Within rVV10, a Bi(Te) center (site 2 of 2) in orthorhombic TeS [#19] (1 in 16) is found to have a theoretical widest gap near the Fermi level of 0.370 eV and a theoretical gap between filled and empty levels of 0.000 eV.
Within GGA-PBEsol, a Zn(Ni) center in rhombohedral Ba3NiO4 [#167] (1 in 4) (remark: doubtful: the result may have an error that comes from the set-up or the analysis) is found to have a theoretical widest gap near the Fermi level of 0.868 eV.
A neutral N vacancy (site 2 of 4) in Y3Sc4N7 [Immm] (28-atom cell) was studied in HSE, where its theoretical widest gap near the Fermi level equals 1.022 eV and its theoretical gap between filled and empty levels equals 0.000 eV.
Within GGA-PBEsol, MgCdZn2Se4 [P3m1] is found to have a theoretical widest gap near the Fermi level of 1.011 eV and a theoretical gap between filled and empty levels of 1.011 eV.
orthorhombic Al2B3N5 [#44] was studied in HISS, where its theoretical widest gap near the Fermi level equals 5.249 eV and its theoretical gap between filled and empty levels equals 5.249 eV.
A Cu(Cd) center in orthorhombic Mg2CdZnTe4 [#38] (1 in 4) was studied in DSH (remark: doubtful: the moment doesn't fit the electron count, so bands are partly filled on this k-mesh), where its theoretical widest gap near the Fermi level equals 2.205 eV, its theoretical gap between filled and empty levels equals 0.000 eV, its net spin moment of the cell equals 0.750 μB and its largest spin moment on one atom equals 0.103 μB.
Ge2SeTe [R3m] was studied in HSE, where its theoretical widest gap near the Fermi level equals 0.781 eV and its theoretical gap between filled and empty levels equals 0.781 eV.
Within AK13, Zn3Al2Zr3N8 [Cm] is found to have a theoretical widest gap near the Fermi level of 2.124 eV and a theoretical gap between filled and empty levels of 2.124 eV.
A Sn(Li) center in ilmenite-type LiNbO3 [#148] (1 in 8) was studied in HSE, where its theoretical widest gap near the Fermi level equals 2.398 eV, its theoretical gap between filled and empty levels equals 1.358 eV, its net spin moment of the cell equals 1 μB and its largest spin moment on one atom equals 0.464 μB. When undoped LiNbO3 (trigonal, R3c) is measured, the band gap is 4.0 eV.
An Al(Cu) center in chalcopyrite CuGaTe2 [#122] (1 in 8) was studied in HSE, where its theoretical widest gap near the Fermi level equals 0.967 eV and its theoretical gap between filled and empty levels equals 0.000 eV. In the lab, undoped CuGaTe2 (chalcopyrite, I-42d) shows a band gap of 1.23 eV.
A Sc(Mn)^{0} center in orthorhombic ScMnAlS4 [#74] (28-atom cell) was studied in HSEsol (remark: doubtful: the moment doesn't fit the electron count, so bands are partly filled on this k-mesh), where its theoretical widest gap near the Fermi level equals 0.672 eV, its theoretical gap between filled and empty levels equals 0.000 eV, its net spin moment of the cell equals 4.5 μB and its largest spin moment on one atom equals 4.507 μB.
A Bi(Te) center (site 1 of 2) in monoclinic MgCu2SiSTe3 [#8] (1 in 12) was studied in HSE, where its theoretical widest gap near the Fermi level equals 1.359 eV and its theoretical gap between filled and empty levels equals 0.000 eV.
Within OFR2, antifluorite Mg2Si is found to have a theoretical widest gap near the Fermi level of 0.301 eV and a theoretical gap between filled and empty levels of 0.301 eV. Experimentally, it has a band gap of 0.71 eV (polycrystal).
Within LDA, a Cd(Hg) center in monoclinic HgCN2 [#14] (1 in 8) is found to have a theoretical widest gap near the Fermi level of 1.758 eV and a theoretical gap between filled and empty levels of 1.758 eV.
Within HSE, a Pb(In) center (site 1 of 2) in rhombohedral CdIn2SnO6 [#146] (1 in 6) is found to have a theoretical widest gap near the Fermi level of 1.594 eV and a theoretical gap between filled and empty levels of 0.000 eV.
Within r²SCAN, Nb substituting for Ti in Cr2TiO4 [C2/c] (1 in 4) is found to have a theoretical widest gap near the Fermi level of 0.739 eV and a theoretical gap between filled and empty levels of 0.223 eV.
tetragonal ZrP2S6 [#84] was studied in r2SCAN+rVV10, where its theoretical widest gap near the Fermi level equals 1.912 eV and its theoretical gap between filled and empty levels equals 1.912 eV.
An Ar(i)^{0} center in trigonal SnPtS4 [#156] (24-atom cell) was studied in HSE06@PBE, where its theoretical widest gap near the Fermi level equals 0.918 eV and its theoretical gap between filled and empty levels equals 0.918 eV.
Within r2SCAN+D3(BJ)-ATM, a sheet of MoSSe is found to have a theoretical widest gap near the Fermi level of 1.608 eV and a theoretical gap between filled and empty levels of 1.608 eV.
A neutral H interstitial in Pb5SSe3Te [I4mm] (30-atom cell) was studied in HSE, where its theoretical widest gap near the Fermi level equals 0.838 eV and its theoretical gap between filled and empty levels equals 0.000 eV.
A C(B) center (site 1 of 2) in monoclinic Ga2AlB2As5 [#8] (1 in 12) was studied in HSE, where its theoretical widest gap near the Fermi level equals 0.564 eV and its theoretical gap between filled and empty levels equals 0.000 eV.
A Sr(Ca) center in monoclinic Ca2MoO5 [#5] (1 in 8) was studied in optB88-vdW, where its theoretical widest gap near the Fermi level equals 2.948 eV and its theoretical gap between filled and empty levels equals 2.948 eV.
A Ca(Ba) center (site 1 of 2) in orthorhombic Ba2WO5 [#62] (1 in 8) was studied in DD-RSH-CAM, where its theoretical widest gap near the Fermi level equals 5.234 eV and its theoretical gap between filled and empty levels equals 5.234 eV. When undoped Ba2WO5 (Pnma) is measured, the band gap is 3.9 eV (powder, UV-vis diffuse reflectance).
Within r²SCAN, brownmillerite Sr2In2O5 [#46] is found to have a theoretical widest gap near the Fermi level of 1.452 eV and a theoretical gap between filled and empty levels of 1.452 eV.
orthorhombic Na2Ga2GeS6 [#43] was studied in HSE, where its theoretical widest gap near the Fermi level equals 3.858 eV and its theoretical gap between filled and empty levels equals 3.858 eV. As measured, it has a band gap of 3.29 eV (orthorhombic).
An As(N) center (site 3 of 4) in monoclinic ordered Sc0.875Al0.125N [#10] (1 in 16) was studied in GW (G0W0 from r2SCAN), where its theoretical widest gap near the Fermi level equals 0.510 eV and its theoretical gap between filled and empty levels equals 0.510 eV.
Within revTPSS, GaAl6P4As3 [Imm2] is found to have a theoretical widest gap near the Fermi level of 1.133 eV and a theoretical gap between filled and empty levels of 1.133 eV.
Within HSE06+D3(BJ), a Pb(Bi) center (site 3 of 4) in monoclinic ScBi4SbTe9 [#8] (1 in 12) is found to have a theoretical widest gap near the Fermi level of 0.882 eV and a theoretical gap between filled and empty levels of 0.000 eV.
Within GGA-PBEsol, a H(O) center (1-fold site) in rhombohedral Ag3AsO4 [#161] (1 in 16) is found to have a theoretical widest gap near the Fermi level of 0.276 eV and a theoretical gap between filled and empty levels of 0.000 eV. Experiment gives undoped Ag3AsO4 (P-43n) a band gap of 1.6 eV (powder).
HgZn3S3Se [R3m] was studied in HSE, where its theoretical widest gap near the Fermi level equals 1.755 eV and its theoretical gap between filled and empty levels equals 1.755 eV.
A V(I)^{0} center in trigonal Ba2H3I [#164] (24-atom cell) was studied in WC, where its theoretical widest gap near the Fermi level equals 0.712 eV and its theoretical gap between filled and empty levels equals 0.208 eV.
Within HSE, a V(S)^{0} center (site 3 of 3) in rhombohedral CdZn5S3Se3 [#146] (24-atom cell) is found to have a theoretical widest gap near the Fermi level of 2.084 eV and a theoretical gap between filled and empty levels of 2.084 eV.